Simulation summary

| crystal | space group | case | method | remark | E_form [eV atom⁻¹] | measured |
|---|---|---|---|---|---|---|
| cubic MnS2 | No. 205 | - | DFT (r2SCAN) | doubtful: it includes the strain energy of another functional's geometry | -0.5 | MnS2 (hauserite, Pa-3): formation enthalpy = -223.8 kJ/mol, or -0.7732 eV/atom (298.15 K) |
| hexagonal NiMo | No. 187 | - | DFT (PBE) | - | 0.2 | - |
| tetragonal Pt6FeMn | No. 123 | - | DFT (PBEsol) | doubtful: it includes the strain energy of another functional's geometry | -0.2 | - |
| tetragonal ZnMgGe2Sb4 | No. 82 | - | DFT (PBEsol) | - | 0.0 | - |
| monoclinic Ir2TiHfSi4 | No. 6 | - | rVV10 | - | -0.4 | - |
| tetragonal CrSi2 | No. 139 | - | DFT (PBEsol) | doubtful: it includes the strain energy of another functional's geometry | -0.5 | CrSi2 (P6222): formation enthalpy = -23.1 kcal/mol, or -0.334 eV/atom (298 K) |
| rhombohedral GaP | No. 166 | - | RPBE+D3 | - | -0.3 | GaP (cubic, F-43m): formation enthalpy = -102 kJ/mol |
| monoclinic Ni7PtGe7Si | No. 8 | - | DFT (PBE) | doubtful: it includes the strain energy of another functional's geometry | -0.3 | - |
| hexagonal AuScGe | No. 186 | - | DFT (PBEsol) | - | -0.8 | - |
| WPI | P-6m2 | - | DFT (r2SCAN) | doubtful: it includes the strain energy of another functional's geometry | 0.4 | - |
| L12 PdCu3 | Pm-3m | - | WC | doubtful: it includes the strain energy of another functional's geometry | -0.1 | - |
| trigonal SrGeCO | No. 156 | - | RPBE | doubtful: it includes the strain energy of another functional's geometry | 0.2 | - |
| trigonal ordered ZnSe0.5Te0.5 | No. 156 | - | PBEsol+D3 | - | -0.3 | - |
| tetragonal ordered Mg0.75Zn0.25Se | No. 123 | - | PBE+D3 | - | -1.1 | - |
| rhombohedral VHfCSi | No. 160 | - | DFT-LDA | doubtful: it includes the strain energy of another functional's geometry | -0.5 | - |
| VPb2 | P6222 | - | MACE-MPA-0 (machine-learned potential) | - | 0.5 | - |
| ZnSiO3 | Pmn21 | - | DFT (r2SCAN) | - | -2.3 | ZnSiO3 (phase not stated): formation enthalpy = -1260 kJ/mol (298 K) |
| trigonal ordered AlP0.5Sb0.5 | No. 156 | - | PET-OMat-S (machine-learned potential) | - | -0.3 | - |
| PtPdSi2 | P21 | - | SCAN | doubtful: it includes the strain energy of another functional's geometry | -0.7 | - |
| K4P3Cl3 | Cm | - | DFT (PBE) | - | -1.0 | - |
| rhombohedral GaAlMg3O6 | No. 160 | - | DFT (PBEsol) | - | -2.6 | - |
| ZnGeN2 | R3m | - | PET-OMat-S (machine-learned potential) | - | -0.1 | - |
| FePd | R-3m | - | DFT (PBEsol) | - | 0.0 | - |
| monoclinic CoW3Ge2Si6 | No. 12 | - | DFT (PBE) | - | -0.1 | - |
| tetragonal AlPd3Hf2Cl2 | No. 119 | - | DFT (r2SCAN) | doubtful: it includes the strain energy of another functional's geometry | -0.9 | - |
| phenacite-type Ge3N4 | - | - | PBE+D3(BJ) | doubtful: it includes the strain energy of another functional's geometry | -0.2 | Ge3N4 (phase not stated): formation enthalpy = -15.7 kcal/mol (298 K) |
| rhombohedral KNbO3 | R3m | started as R3m | MACE-MPA-0 (machine-learned potential) | - | -2.6 | KNbO3 (orthorhombic perovskite, Amm2): formation enthalpy = -1336 kJ/mol (powder, 298 K, oxide melt solution calorimetry with thermochemical cycle) |
| GdBi3Fe4O12 | Pm | - | PBE+U | - | -2.0 | - |
| cubic GeF2 | No. 225 | - | rev-vdW-DF2 | - | -2.0 | GeF2 (P212121): formation enthalpy = -157.35 kcal/mol, or -2.2745 eV/atom (298 K) |
| orthorhombic CrB | No. 62 | - | DFT (PBEsol) | - | -0.5 | CrB (orthorhombic, Cmcm): formation enthalpy = -75.4 kJ/mol |
| trigonal ordered PtSe1.5Te0.5 | No. 164 | - | DFT (r2SCAN) | doubtful: it includes the strain energy of another functional's geometry | -0.4 | - |
| rhombohedral WNb4Si5 | No. 166 | - | DFT (PBE) | - | -0.1 | - |